AsAlN2 (space group P3m1)
functional: PET-OMat-S (machine-learned potential)
heat of formation: -0.29 eV atom⁻¹

CuAu-I ordered InGaAs2 (space group P-4m2)
functional: DFT-PBEsol
remark: doubtful
c13: 46.80 GPa
c33: 92.81 GPa
c44: 41.78 GPa

RhNi2 (space group P-3m1)
functional: MACE-MPA-0 (machine-learned potential)
c44: 96.50 GPa
Poisson's ratio (Hill): 0.297
longitudinal wave velocity of the polycrystalline aggregate: 6.020 km s⁻¹
polycrystalline shear wave velocity: 3.235 km s⁻¹
Debye temperature from elastic constants: 466.1 K

PtSi (space group P2_13)
functional: DFT-PBEsol
remark: without LO-TO splitting
highest phonon wavenumber at q = 0 (without LO–TO splitting): 318 cm^-1

InAuP2 (space group P-4m2)
functional: DFT-PBE
heat of formation: 0.06 eV atom⁻¹

Rb2CdSe2O6 (space group R-3m)
functional: DFT-PBE
V/N: 18.2 Å^3/atom
experiment: volume = 17.07 Å³/atom (298 K, diffraction)

BaI2 (space group Pnma)
functional: DFT-PBEsol
remark: without LO-TO splitting
highest phonon wavenumber at q = 0 (without LO–TO splitting): 110 cm^-1

Chevrel-phase LiMo6Se8, biaxial ε_∥ = -1.5%, (0001) plane
functional: PET-MAD-S 1.6 (machine-learned potential)
V/N: 20.5 Å^3/atom

MnCoNi2 (space group C2/m)
functional: DFT-PBEsol
calculated energy band gap: 0.00 eV

Li2NbBiO6 (space group R-3)
functional: DFT-PBEsol
V/N: 11.2 Å^3/atom

TaVN2 (space group P-6)
functional: SevenNet-0 (machine-learned potential)
heat of formation: -0.86 eV atom⁻¹

Au2BC2 (space group I4/mmm)
functional: DFT-PBEsol
remark: doubtful: it relaxed to a cell whose proportions differ from the given one's by over 8%
N(E) within ~0.2 eV of E_F: 0.209 states/eV per atom

o-HfO2 (space group Pca2_1), uniaxially strained by -0.8% along [010]
functional: DFT-PBEsol
ΔE vs. the undeformed cell: 0.713 meV per atom
uniaxial stress (tension positive): -2.591 GPa

YTiS3 (space group Pm-3m)
functional: DFT-r2SCAN
calculated energy band gap: 0.00 eV

α-NaVO2
functional: DFT-PBE
remark: not the ground state
magnetic moment: 0.50 μB/atom

MgAgInSn (space group F-43m)
functional: DFT-PBEsol
V/N: 22.1 Å^3/atom

Ba2Sr2MoRuO8 (space group Amm2), biaxial ε_∥ = -1%, (001) plane
functional: DFT-PBE
ΔE vs. the undeformed cell: 2.770 meV per atom
average of the two in-plane principal stresses (tension taken as positive): -3.064 GPa

ReO3-type WO3, +1.5% (110) biaxial strain, out-of-plane dimension fixed
functional: SevenNet-0 (machine-learned potential)
lowest zone-centre optic mode frequency (negative when imaginary): -194.7 cm^-1

BAlNP (space group R3m), biaxial ε_∥ = +2%, (0001) plane
functional: GW (G0W0 from PBE)
calculated energy band gap: 1.90 eV

SnPtSe4, sheet
functional: PET-OMat-S (machine-learned potential)
in-plane ⟨Y_2D⟩: 61.24 N/m

Ga5AlP6 (space group P3m1)
functional: DFT-PBE
calculated energy band gap: 1.37 eV

In4PAsSb2 (space group P3m1)
functional: DFT-r2SCAN
V/N: 31.1 Å^3/atom

NiAl3 (space group P-6m2)
functional: PET-OMat-S (machine-learned potential)
heat of formation: -0.20 eV atom⁻¹
experiment: NiAl3 (Pnma): formation enthalpy = -150.6 kJ/mol

HfTa2C3 (space group Immm), biaxial ε_∥ = +1.5%, (001) plane
functional: DFT-PBEsol
calculated energy band gap: 0.00 eV

InFeO3 (space group Pm-3m)
functional: DFT-PBEsol
V/N: 10.4 Å^3/atom
experiment: InFeO3 (P63/mmc): volume = 11.67 Å³/atom (296 K, diffraction)

CrO2 (space group Pnma), AFM, alternating (010) planes
functional: DFT-r2SCAN
maximum site-projected spin moment: 2.005 Bohr magnetons

Ba2H3NO6 (space group P-62m)
functional: GW (G0W0 from PBE)
calculated energy band gap: 6.06 eV

PbHfO2S (space group P4/mmm)
functional: SevenNet-l3i5 (machine-learned potential)
V/N: 17.6 Å^3/atom

Fe2PtNi9 (space group P4/mmm)
functional: DFT-PBEsol
V/N: 11.0 Å^3/atom

SnGe5N8 (space group R-3m), biaxial ε_∥ = -0.8%, (11-20) plane
functional: PBE+D3(BJ)
m_e*: 0.19 m0

α-quartz SiO2 (space group P3_221)
functional: DFT-r2SCAN
V/N: 12.6 Å^3/atom
experiment: volume = 12.57 Å³/atom (diffraction)

rock salt BaS, uniaxially strained by -1% along [110]
functional: AM05
remark: without LO-TO splitting
highest phonon wavenumber at q = 0 (without LO–TO splitting): 155 cm^-1
experiment: unstrained BaS (Fm-3m): highest zone-centre phonon = 150 cm⁻¹ (infrared reflection TO mode)